{"formula": "LaO2", "sg": "Immm", "xc": "r²SCAN", "volume [Å³ per atom]": 16.5}
{"formula": "Al2BAs3", "sg": "P3m1, trigonal", "case": "+3% isotropic strain within the (0001) plane", "xc": "MACE-MPA-0 (machine-learned potential)", "volume [Å³ per atom]": 21.3}
{"formula": "Nb2Ta2GeSi", "sg": "P4mm, tetragonal", "xc": "GGA-PBEsol", "volume [Å³ per atom]": 16.4}
{"formula": "L10 FeNi", "sg": "P4/mmm, tetragonal", "case": "+3% uniaxial strain parallel to [100]", "measured": "unstrained FeNi (P4/mmm): volume = 11.49 Å³/atom (diffraction)", "xc": "HSE", "volume [Å³ per atom]": 12.1}
{"formula": "Ga4CdP4Se", "sg": "R3m, rhombohedral", "case": "+1% uniaxial strain parallel to [0001]", "xc": "r²SCAN", "volume [Å³ per atom]": 21.8}
{"formula": "ZnCd6S2Se5", "sg": "R3m, rhombohedral", "xc": "r²SCAN", "volume [Å³ per atom]": 26.9}
{"formula": "LaMn2Sb2", "sg": "P-3m1", "xc": "r²SCAN", "volume [Å³ per atom]": 26.9}
{"formula": "hexagonal GaTe", "sg": "P63/mmc", "measured": "GaTe (C2/m): volume = 29.94 Å³/atom (diffraction)", "xc": "HSE06+D3(BJ)", "volume [Å³ per atom]": 28.8}
{"formula": "AlLa", "sg": "P63/mmc, hexagonal", "xc": "BEEF-vdW", "volume [Å³ per atom]": 27.0}
{"formula": "SO2 (sulfur dioxide)", "sg": "Aea2, orthorhombic", "measured": "volume = 18.45 Å³/atom (143 K, diffraction)", "xc": "DFT-LDA", "volume [Å³ per atom]": 13.3}
{"formula": "RbHS (rubidium hydrosulfide)", "sg": "P21/m, monoclinic", "case": "-1.5% isotropic strain within the (010) plane", "xc": "r²SCAN", "volume [Å³ per atom]": 26.1}
{"formula": "IrPdTi2La", "sg": "I4mm, tetragonal", "xc": "GGA-PBEsol", "volume [Å³ per atom]": 19.8}